First-principles data

Q: What does HSE06 give for ordered NaBr0.25Cl0.75 (Amm2) (remark: doubtful: the cell and its end members may not have kept one structure)?
A: The ΔE_mix vs. P42/mnm NaBr and P42/mnm NaCl is 2.289 meV/atom.

Q: What does optB88-vdW give for K2SeI4 (I4/mmm)?
A: The formation energy from the elements is -1.16 eV atom⁻¹.

Q: What does HSE06 give for NaNO2 (sodium nitrite) (Imm2)?
A: The computed E_gap is 4.48 eV.
Experiment gives NaNO2 (Imm2) an optical gap of 3.14 eV (293.15 K, optical absorption edge).

Task: estimate the PBEsol result for ordered Sn0.5Ge0.5S2 (P21).
Answer: direction-averaged optical dielectric constant 6.851 and orientationally averaged refractive index in the long-wavelength limit 2.617

Task: estimate the r²SCAN result for Cs2Hg3Zr2S8 (P-1).
Answer: hole effective mass mh* harmonically averaged over directions 2.378 m0

Task: estimate the PBEsol+DMFT result for Mg2RuGa3 (R-3m).
Answer: largest screened d-shell local moment in the paramagnetic phase 0.098 μB, largest unscreened (instantaneous) d-shell local moment 1.381 μB and quasiparticle mass enhancement 1.079

Task: estimate the AM05 result for LiNbO3-type ZnPbO3.
Answer: computed E_gap 0.00 eV

Q: What does r²SCAN give for weberite-type La3TaO7 (Cmcm) (-3% uniaxial strain along [010]) (remark: without LO-TO splitting)?
A: The top zone-centre optical mode is 836 cm⁻¹.

Task: estimate the PET-MAD-S 1.6+D3(BJ) (machine-learned potential) result for Cs2Rb2AuI2Br (Cmmm).
Answer: bulk modulus K 11 GPa

Q: What does LDA give for KSc2F7 (Cmmm)?
A: The cell volume per atom is 13.2 Å³ per atom.

Q: What does PBEsol give for GeSi6C (P3m1) (+1% biaxial strain in the (0001) plane)?
A: The DOS near EF (about ±0.2 eV) is 0.107 states/eV per atom, the energy difference ΔE with respect to the unstrained lattice is 2.273 meV/atom and the direction-averaged in-plane stress σip (positive for tension) is 2.006 GPa.

Q: What does r2SCANh give for phenacite-type germanium nitride (at 5 GPa)?
A: The computed smallest direct gap is 3.855 eV.

Task: estimate the MACE-MPA-0 (machine-learned potential) result for ZrAgZn4 (F-43m).
Answer: bulk modulus K 80 GPa

Task: estimate the PET-OMAD-S (machine-learned potential) result for V3Ru (Pm-3n).
Answer: longitudinal acoustic velocity (polycrystalline average) 6.524 km s⁻¹, speed of sound (shear waves, polycrystal) 3.332 km s⁻¹ and elastic Debye temperature θD 471.7 K

Q: What does r²SCAN give for LiMgSeCl (R3m)?
A: The formation energy from the elements is -1.72 eV atom⁻¹.

Q: What does PBEsol give for ordered In0.4Ga0.6Sb (I-4m2)?
A: The Hill shear modulus is 25.23 GPa, the Hill-averaged Young's modulus is 64.27 GPa, the elastic tensor component C11 is 84.43 GPa, the elastic tensor component C12 is 21.57 GPa, the elastic tensor component C13 is 35.67 GPa and the elastic tensor component C33 is 71.46 GPa.